First-principles data

When cubic LaH2 is calculated with r2SCAN, the lowest principal value of ρe-ph at 300 K from the r2SCAN functional is 21.12 uOhm cm, the ratio of the largest to the smallest principal resistivity calculated with r2SCAN is 1, the ρph(77 K) from Ziman's formula with r2SCAN is 3.68 uOhm cm, the r2SCAN phonon-limited TCR at 300 K is 0.39 % per K, the electron transport lifetime τtr at 300 K (Drude model, r2SCAN) is 14.7 fs and the plasma energy ħω_p (r2SCAN) is 3.97 eV. As measured, LaH2 (Fm-3m) has a plasma energy of 3.88 eV (film, ellipsometry).
When cubic MgAg2Zn in Fm-3m, cubic is calculated with r2SCAN, the lowest principal value of ρe-ph at 300 K from the r2SCAN functional is 4.79 uOhm cm, the ratio of the largest to the smallest principal resistivity calculated with r2SCAN is 1, the Ziman resistivity ρe-ph at T = 77 K is 0.97 uOhm cm, the r2SCAN phonon-limited TCR at 300 K is 0.35 % per K, the electron transport lifetime τtr at 300 K (Drude model, r2SCAN) is 12.8 fs and the plasma energy ħω_p (r2SCAN) is 8.94 eV.